1. Zn3CdO4 (Cm), on the lattice of Zn3GeO4: rev-vdW-DF2 mean nearest-neighbour (NN) spacing 2.004 Å, ⟨d⟩ from the Cd site to its 2 NNs 2.207 Å
2. Pb2HfTiO6 (R3m, rhombohedral): GW (G₀W₀@PBE) (remark: doubtful: differences from other cells or methods may come from unequal k-meshes, smearings or other settings) computed band gap E_g 3.79 eV
3. ZrO2 (I4_1/amd, tetragonal), on the lattice of NbO2: HSE computed minimum direct band gap 5.242 eV [experiment: unstrained ZrO2 (monoclinic, P21/c): smallest direct gap 5.3 eV (electron energy loss spectroscopy)]
4. Cd2Mn2O7 (Fd-3m, cubic): HSE03 net spin moment 0.36 μB/atom